Crystal; Space group; System; Functional; Result
ZrTi3Ge2 (zirconium titanium germanide); I4mm; (110) surface plane; r²SCAN; workfunction 3.2 eV
CaSn2O3 (calcium tin oxide); Pcca; -; r²SCAN+rVV10; net spin moment 0.0 Bohr magnetons per atom
Tl2MgC2O6; R-3m; -; r²SCAN+rVV10; compression modulus 48 GPa
Pt7Sb (platinum antimonide); Fm-3m; dilute-limit Cu incorporation; r²SCAN; "solution enthalpy ΔH_sol of copper -1.08 eV; enthalpy of solution of Cu at saturation -0.42 eV; misfit volume of Cu -8.2 Å³; enthalpy of solution at saturation relative to that from the pure element 0.66 eV"
ZnBe26Se27 (zinc beryllium selenide); F-43m; -; r²SCAN; "calculated density 4.29 g/cm^3; energy above the lowest-energy combination of other phases 4 meV per atom; cohesive energy 4.05 eV per atom"
Mg2ZnTe3 (magnesium zinc telluride); Cc; -; r²SCAN+rVV10; "calculated density 4.35 g/cm^3; energy above the lowest-energy combination of other phases 14 meV per atom; cohesive energy 2.99 eV per atom"
AlCdSbTe; Pmn2_1; -; G0W0 with spin-orbit coupling; calculated band gap 1.8 eV
CsCl-type CoSi; Pm-3m; -; r²SCAN; atomic volume 11 Å³/atom
Ca3In2Br8 (calcium indium bromide); C2/m; -; a hybrid's calculation of manganese's light (HSE06 ΔSCF on r²SCAN+U's structure, scaled to measurement); E_em(Mn²⁺) 1.995 eV
Sr2Sb2O5; P2_1/m; -; HSE06; "calculated direct gap E_g^dir 3.28 eV; bandgap calculated with spin–orbit coupling (SOC) 3.13 eV; calculated density 4.96 g/cm^3; energy above the lowest-energy combination of other phases -57 meV per atom"
intermetallic Nb2Mn3Co; P6_3/mmc; -; r²SCAN; atomic volume 14 Å³/atom
AlCuOSe; P2_1/c; -; r²SCAN; E_f -1.6 eV per atom